## Al2InSc3N6 (Cm), (001) in-plane biaxial strain of -1.5%
SevenNet-l3i5 (machine-learned potential) results
energy relative to the unstrained cell: 6.582 meV/atom
mean in-plane stress, positive in tension: -6.657 GPa

## SnTiS4 (P3m1), same cell size and shape as ZrSnS4
r2SCAN+D3(BJ) results
mean distance to the nearest neighbour: 2.527 Å
mean distance from the Ti site to its 6 nearest neighbours: 2.483 Å

## ordered AlAs0.5Sb0.5 (Pmn2_1)
GGA-PBEsol results
remark: doubtful
static permittivity: 12.9

## CuCo2 (I4/mcm)
EAM (force field) results
lowest optical phonon at the zone centre (negative if imaginary): -70.54 cm⁻¹

## VGaSr2N4 (P4mm)
r²SCAN results
density of states within about 0.2 eV of the Fermi level: 0.071 states/eV per atom

## Zn2Ca (Imma)
GGA-PBEsol results
density: 4.703 g/cm³
mean distance to the nearest neighbour: 2.752 Å
lattice constant a: 4.508 Å
lattice constant b: 7.238 Å
lattice constant c: 7.395 Å
mean distance from the Ca site to its 16 nearest neighbours: 3.302 Å
measured: a = 4.591, b = 7.337, c = 7.667 Å (on the paper's own axes)

## TiHfSrPbO6 (F-43m), same cell size and shape as PbSrHfZrO6
WC results
calculated band gap: 2.29 eV

## K2Na2OI2 (I4/mmm)
r²SCAN results
mean electron mass: 0.34 m_e